## Mo2N (P-31m), fixed V2N cell
HSE06 results
theoretical band gap: 0.00 eV
experiment: unstrained Mo2N (phase not stated): band gap 0 eV (a metal, no gap)

## Ag2CdGeS2Te2 (C2)
PBEsol results
formation energy per atom: -0.21 eV atom⁻¹

## BeTe (P4_2/mnm)
r2SCAN results
remark: without LO-TO splitting
highest Γ-point phonon frequency: 505 cm⁻¹
experiment: BeTe (F-43m): highest zone-centre phonon 461 cm⁻¹ (film, Raman scattering)

## ScRhH6 (R-3m)
TASK results
theoretical band gap: 0.55 eV

## Be2Cd3SSe4 (Imm2)
vdW-DF2 results
mean atomic volume: 25.1 Å³/atom

## Cs2H2FBr3 (Fmm2)
PBEsol results
average electron effective mass: 0.39 m_0

## SnZrI6 (R-3)
PBEsol results
mean atomic volume: 38.6 Å³/atom

## TiMoAu (P4/nmm)
r2SCAN results
formation energy per atom: -0.35 eV atom⁻¹